Calculated properties

| Crystal | Space group | System | Theory | Calculated lowest direct bandgap [eV] | measured |
|---|---|---|---|---|---|
| ordered Mg₀.₂₅Zn₀.₇₅O | Cm | - | PBE | 1.318 | Mg0.25Zn0.75O (alloy, P63mc): band gap 3.83 eV (film, optical absorption) |
| Sr₂TiN₂Br₂ | I4/mmm | - | LAK | 0.731 | - |
| Pb₂HfTiO₆ | Imm2 | - | HSE06 | 4.272 | - |
| GaAl₅As₆ | Pmm2 | - | PBE | 1.439 | - |
| ordered Si₀.₂₅Ge₀.₇₅ | P-6m2 | ε_[1-100] = +2%, uniaxial | B3PW91 | 1.125 | - |
| Sb2Te3 | - | sheet | HSE06@PBE | 1.143 | - |
| ordered Hf₀.₇₅Zr₀.₂₅O₂ | I-42m | +2% (001) biaxial strain | PBE | 4.141 | - |
| NaLi₃H₈N₄ | C2 | - | HSE06 | 4.282 | - |
| CdZn₂O₃ | Cm | ε_[100] = +1.5%, uniaxial | PBE | 0.238 | - |
| HfSnO4 | P21/m | - | PBE | 2.857 | - |
| Pb₂ZrSnO₆ | P4/mmm | - | HSE06@PBE | 3.569 | - |
| Pb₂ZrTiO₆ | I4mm | - | WC | 2.595 | - |
| zinc-blende Si₀.₅Ge₀.₅ | F-43m | - | PBE | 1.378 | - |
| ordered GaSe₀.₅S₀.₅ | R3m | [1-100], [0001] shear strain component = +3.38% | GW (G0W0@PBE) | 2.109 | - |
| Pb2SnTiO6 | P4mm | -2% biaxial strain in the (001) plane | PBEsol | 2.098 | - |
| trigonal In₂S₃ | P-3m1 | +2% (0001) biaxial strain | GW (G0W0@LDA) | 1.708 | unstrained In2S3 (β, I41/amd): smallest direct gap 2.03 eV (300 K, optical) |